Mg2SiO4 in Fddd by HSE06 → theoretical smallest direct gap 6.17 eV, theoretical fundamental gap including spin–orbit effects 5.99 eV [experiment: Mg2SiO4 (Pnma): optical gap 8.4 eV (optical absorption and reflectivity); Mg2SiO4 (forsterite, Pnma): band gap 8.7 eV (300 K, normal-incidence specular reflectance)]